Calculated properties

The (100) surface of InGa2AlO6 [C2/c] (ending in Ga over O, from the bulk band edges) was studied in r2SCAN, where its ionization potential equals 7.78 eV.
Within HSE06, the (210) face of rock-salt magnesium selenide [Fm-3m] (MgSe termination above MgSe, from the bulk band edges) is found to have an ionization potential of 5.75 eV.
The (0001) face of sodium diselenide [P63/mmc] (half a layer of Na termination above Se, from the bulk band edges) was studied in r2SCAN+rVV10, where its ionization potential equals 3.57 eV.
The (100) surface of SbF5 [C2/c] (ending in F over F and SbF, from the bulk band edges) was studied in r2SCAN+rVV10, where its ionization potential equals 11.01 eV.
The (101) face of α-tin(II) selenide [Pnma] (half a layer of Sn termination above Sn, from the bulk band edges) was studied in r2SCAN+rVV10, where its ionization potential equals 4.75 eV. In the lab, SnSe (orthorhombic (GeS-type, Pnma)) shows an ionisation energy of 4.92 eV ((100) face, XPS secondary cut-off).
The (021) face of GdBiO4 [C2/c] (half a layer of O termination above O, half a layer of O and O, from the bulk band edges) was studied in r2SCAN, where its ionization potential equals 6.52 eV.
Within r2SCAN+U, the (110) face of MgTi2O4 [I41/a] (half a layer of Mg termination above O, from the bulk band edges) is found to have an ionization potential of 4.08 eV.
The (101) surface of Li2CuW2O8 [P-1] (ending in O over Li, from the bulk band edges) was studied in r2SCAN, where its ionization potential equals 7.05 eV.
The (010) face of Nd2CoMnO6 [P21/c] (O termination above O and Nd, from the bulk band edges) was studied in r2SCAN+U (remark: 4f levels left out), where its ionization potential equals 5.95 eV.
Within r2SCAN+rVV10, the (11-1) face of C2H8Cl2CuN4 [C2/c] (3 N termination above H2N, from the bulk band edges) is found to have an ionization potential of 6.40 eV.
Within HSE06, the (010) surface of LaAgW2O8 [C2/m] (ending in La over 2 O and W, from the bulk band edges) is found to have an ionization potential of 5.74 eV.
Within HSE06, the (100) surface of Ge7Si9 [Pm] (ending in Ge3Si over GeSi3, from the bulk band edges) is found to have an ionization potential of 5.05 eV.
Within r2SCAN+U, the (110) face of Sr2NiTeO6 [Fm-3m] (2 O termination above Sr2NiTeO2, from the bulk band edges) is found to have an ionization potential of 6.84 eV.
The (021) face of C12H10MgO5S [C2/c] (2 H termination above half a layer of H2O2 and C2HO, from the bulk band edges) was studied in r2SCAN+rVV10, where its ionization potential equals 5.88 eV.
Within r2SCAN, the (010) face of HgZn2S3 [Fdd2] (HgZnS2 termination above S, from the bulk band edges) is found to have an ionization potential of 6.16 eV.
The (101) surface of ZnGa2SiAs4 [I-42m] (ending in half a plane of Zn over As, from the bulk band edges) was studied in r2SCAN, where its ionization potential equals 4.97 eV.
The (010) face of MgZnS2 [Pna21] (MgZnS2 termination above MgZnS2, pattern: 2 of 2 that end so, from the bulk band edges) was studied in HSE06, where its ionization potential equals 6.97 eV.
The (-212) face of Ge7Si25 [P1] (Ge5Si11 termination above Ge2Si14, from the bulk band edges) was studied in HSE06, where its ionization potential equals 5.28 eV.
The (11-2) surface of BaSn(PO4)2 [C2/m] (ending in O over O and 2 O, from the bulk band edges) was studied in HSE06, where its ionization potential equals 8.82 eV.
The (001) surface of Y6OsI10 [P-1] (ending in I over I and I, from the bulk band edges) was studied in r2SCAN+rVV10, where its ionization potential equals 4.21 eV.
The (011) surface of PbC2O4·2H2O [Pnma] (ending in H (out of OH) over O (out of OH) and H, from the bulk band edges) was studied in r2SCAN+rVV10, where its ionization potential equals 6.02 eV.
Within HSE06, the (110) surface of MgBeSe2 [I-42d] (ending in Se over MgBe, from the bulk band edges) is found to have an ionization potential of 6.52 eV.
The (101) face of magnesium tetraboride [Pnma] (2 B termination above B, from the bulk band edges) was studied in HSE06, where its ionization potential equals 3.55 eV.
The (010) face of LiMgInMo3O12 [P-1] (O termination above 2 O and Mo, from the bulk band edges) was studied in r2SCAN, where its ionization potential equals 8.86 eV.